Ce3Al2I2 (C2/m): theory against experiment

Volume
- calculated, r2SCAN+rVV10: 31.43 Å³/atom
- experiment: 31.06 Å³/atom (293 K, diffraction)